Q: What does r²SCAN give for Be$_{3}$Zn$_{3}$Te$_{4}$Se$_{2}$ [P1]?
A: The mean separation ⟨d⟩ between selenium and its 4 closest neighbors is 2.377 angstrom.

Q: What does HISS give for Ca$_{2}$VO$_{3}$ (calcium vanadium oxide) [Immm] (+0.8% uniaxial strain along [010])?
A: The V/N is 12 Å³ per atom.

Task: estimate the r²SCAN+SOC result for intermetallic IrPt$_{3}$ [P4/mmm].
Answer: V/N 15 Å³ per atom

Q: What does PET-MAD-S 1.6 (machine-learned potential) give for SrPbSO6 [P312]?
A: The C$_{44}$ is 44.75 GPa, the Hill-averaged Poisson ratio is 0.300, the polycrystalline longitudinal elastic wave velocity v$_{l}$ is 5.386 km s⁻¹, the aggregate shear-wave velocity V$_{S}$ is 2.878 km s⁻¹ and the Debye temperature from elastic constants is 402.8 K.

Q: What does r²SCAN0 give for Al2O3 [P63/mmc] (on the lattice of Ga2O3)?
A: The calculated energy band gap is 6.2 eV.
In experiments on unstrained Al2O3 (R-3c), the band gap is 8.8 eV.

Q: What does HSE06 give for SrAl2S4 [I422] (on the lattice of BaAl2S4)?
A: The calculated lowest direct bandgap is 4.854 eV.

Task: estimate the PBEsol result for Ta$_{3}$ZrC$_{4}$ (tantalum zirconium carbide) [Pmmm].
Answer: V/N 11 Å³ per atom

Task: estimate the HSE06 result for ordered In$_{0.8}$Al$_{0.2}$P$_{0.8}$Sb$_{0.2}$ [Imm2].
Answer: m$_{e}$* 0.09 m_0

Task: estimate the PET-OMat-S (machine-learned potential) result for β-NiMn (+4.5% uniaxial strain along [001]).
Answer: strain energy per atom 2.658 meV/atom and tension-positive uniaxial stress 1.374 GPa

Q: What does LAK give for FePt [Fddd]?
A: The DOS near E$_{F}$ (about ±0.4 eV) is 0.600 states/eV per atom, the spin polarization near the Fermi level is -60.72 % and the highest spin moment of any atom is 3.318 Bohr magnetons.
Experimentally, FePt (P4/mmm) has an ordered moment of 2.8 μB (for Fe).

Task: estimate the r²SCAN result for Ag$_{8}$BC$_{3}$ [Pm$\bar{3}$m].
Answer: ρ 8.622 g/cm³, average nearest-neighbor distance 2.412 angstrom, a-axis lattice constant 5.596 angstrom, mean separation ⟨d⟩ between boron and its 8 closest neighbors 2.407 angstrom and mean separation ⟨d⟩ between carbon and its 8 closest neighbors 2.428 angstrom

Q: What does PBEsol give for chalcopyrite CuBSe$_{2}$ (-4.5% uniaxial strain along [001], other dimensions held)?
A: The calculated energy band gap is 1.0 eV.